Simulation summary

PdPtNi2 (No. 99) was studied in MACE-MPA-0 (machine-learned potential) (remark: without LO-TO splitting), where its highest Γ-point phonon frequency equals 240 cm⁻¹.
Se (No. 152) (+1.5% biaxial strain in the (0001) plane, other dimensions held) was studied in PBE+D3(BJ) (remark: without LO-TO splitting), where its highest Γ-point phonon frequency equals 204 cm⁻¹. Measurements on unstrained Se (trigonal selenium, P3121) find a highest zone-centre phonon of 237 cm⁻¹ (single crystal, A1, Raman).
Within PBEsol, rock-salt LiCl (+2% biaxial strain in the (001) plane) (remark: without LO-TO splitting) is found to have a highest Γ-point phonon frequency of 240 cm⁻¹. When LiCl (Fm-3m) is measured, the highest zone-centre phonon is 201 cm⁻¹ (film, far-infrared transmission).
Within PBEsol, a sheet of WMoS4 (+4% biaxial strain in its plane) (remark: without LO-TO splitting) is found to have a highest Γ-point phonon frequency of 439 cm⁻¹.
TiSiC2 (P3m1) was studied in LDA (remark: without LO-TO splitting), where its highest Γ-point phonon frequency equals 837 cm⁻¹.
Within Stillinger-Weber (force field), zinc-blende HgTe (at 1 GPa) (remark: without LO-TO splitting) is found to have a highest Γ-point phonon frequency of 175 cm⁻¹. As measured, HgTe (zinc blende, F-43m) has a highest zone-centre phonon of 116 cm⁻¹ (film, 1.5 K, resonant Raman scattering).
CoAgAl2 (No. 123) (on the lattice of CoCuAl2) was studied in PET-OMat-S (machine-learned potential) (remark: without LO-TO splitting), where its highest Γ-point phonon frequency equals 418 cm⁻¹.
fluorite-type CoSi2 was studied in PBE (remark: without LO-TO splitting), where its highest Γ-point phonon frequency equals 332 cm⁻¹.
wurtzite AlP (No. 186) was studied in RPBE+D3 (remark: without LO-TO splitting), where its highest Γ-point phonon frequency equals 433 cm⁻¹.
Within PBE, merenskyite (PdTe2) (+1% biaxial strain in the (0001) plane) (remark: without LO-TO splitting) is found to have a highest Γ-point phonon frequency of 170 cm⁻¹.
Within PBE, HfOs (No. 221) (remark: without LO-TO splitting) is found to have a highest Γ-point phonon frequency of 150 cm⁻¹.
Within PBE, InGa5P5As (No. 156) (remark: without LO-TO splitting) is found to have a highest Γ-point phonon frequency of 368 cm⁻¹.
Within PET-OMat-S (machine-learned potential), ZrVSiGe (No. 25) (remark: without LO-TO splitting) is found to have a highest Γ-point phonon frequency of 384 cm⁻¹.
KNaSe (P4/nmm) was studied in PET-MAD-S 1.6+D3(BJ) (machine-learned potential) (remark: without LO-TO splitting), where its highest Γ-point phonon frequency equals 203 cm⁻¹.
Within r2SCAN, a sheet of ZrTe2I2 (on the lattice of ThTe2I2) (remark: without LO-TO splitting) is found to have a highest Γ-point phonon frequency of 228 cm⁻¹.
Cu2TlSe2 (I4/mmm) was studied in PET-OMat-S (machine-learned potential) (remark: without LO-TO splitting), where its highest Γ-point phonon frequency equals 182 cm⁻¹.
Within SevenNet-l3i5 (machine-learned potential), PbGe3 (No. 156) (on the lattice of SnGe3) (remark: without LO-TO splitting) is found to have a highest Γ-point phonon frequency of 241 cm⁻¹.
hcp Mg (at 8 GPa) was studied in SCAN (remark: without LO-TO splitting), where its highest Γ-point phonon frequency equals 324 cm⁻¹. Experiment gives Mg (hcp, P63/mmc) at ambient pressure a highest zone-centre phonon of 7.23 THz (290 K, Γ3+ mode, from force-constant fit to measured phonon data).
Within PBEsol, MgSiO3 (No. 44) (started as Cm) (remark: without LO-TO splitting) is found to have a highest Γ-point phonon frequency of 878 cm⁻¹. Experiment gives MgSiO3 (R-3) a highest zone-centre phonon of 802 cm⁻¹ (powder, 293 K, Raman spectroscopy).
Within PBEsol, InAl2As2Sb (No. 44) (remark: without LO-TO splitting) is found to have a highest Γ-point phonon frequency of 343 cm⁻¹.
Within PBEsol, CdSiN2 (No. 160) (+0.5% biaxial strain in the (0001) plane) (remark: without LO-TO splitting) is found to have a highest Γ-point phonon frequency of 1058 cm⁻¹.
Within PET-OMat-S (machine-learned potential), CaCdSn2 (No. 123) (-1.2% biaxial strain in the (001) plane) (remark: without LO-TO splitting) is found to have a highest Γ-point phonon frequency of 187 cm⁻¹.
Within PBE, D022 ZrAl3 (remark: without LO-TO splitting) is found to have a highest Γ-point phonon frequency of 332 cm⁻¹.
Within PET-OMAD-S (machine-learned potential), PdAu2In3 (No. 65) (remark: doubtful: it relaxed to a cell whose proportions differ from the given one's by over 8%; without LO-TO splitting) is found to have a highest Γ-point phonon frequency of 195 cm⁻¹.
MgAl2S2Se2 (No. 166) (-2.4% biaxial strain in the (0001) plane) was studied in MACE-MPA-0+D3(BJ) (machine-learned potential) (remark: without LO-TO splitting), where its highest Γ-point phonon frequency equals 575 cm⁻¹.
Within LDA, rutile GeO2 (No. 136) (+2% uniaxial strain along [001]) (remark: without LO-TO splitting) is found to have a highest Γ-point phonon frequency of 847 cm⁻¹. As measured, unstrained GeO2 (rutile, P42/mnm) has a highest zone-centre phonon of 870 cm⁻¹ (single crystal, B2g, Raman).
Within PBE, YGaAl2N4 (No. 156) (-1% uniaxial strain along [0001]) (remark: without LO-TO splitting) is found to have a highest Γ-point phonon frequency of 792 cm⁻¹.
TaCrMo2P4 (Pmm2) was studied in PET-OMat-S (machine-learned potential) (remark: without LO-TO splitting), where its highest Γ-point phonon frequency equals 421 cm⁻¹.
Cd3Zn3S4Se2 (P3m1) was studied in PET-MAD-S 1.6 (machine-learned potential) (remark: without LO-TO splitting), where its highest Γ-point phonon frequency equals 336 cm⁻¹.
Within MACE-MPA-0+D3(BJ) (machine-learned potential), CsAu3Se2 (No. 164) (-1.5% biaxial strain in the (10-10) plane) (remark: without LO-TO splitting) is found to have a highest Γ-point phonon frequency of 235 cm⁻¹.
Within MACE-MPA-0 (machine-learned potential), Ru5Pt3 (P-6m2) (remark: without LO-TO splitting) is found to have a highest Γ-point phonon frequency of 225 cm⁻¹.
Al3P2As (P3m1) (-2.4% biaxial strain in the (0001) plane) was studied in PBEsol (remark: without LO-TO splitting), where its highest Γ-point phonon frequency equals 446 cm⁻¹.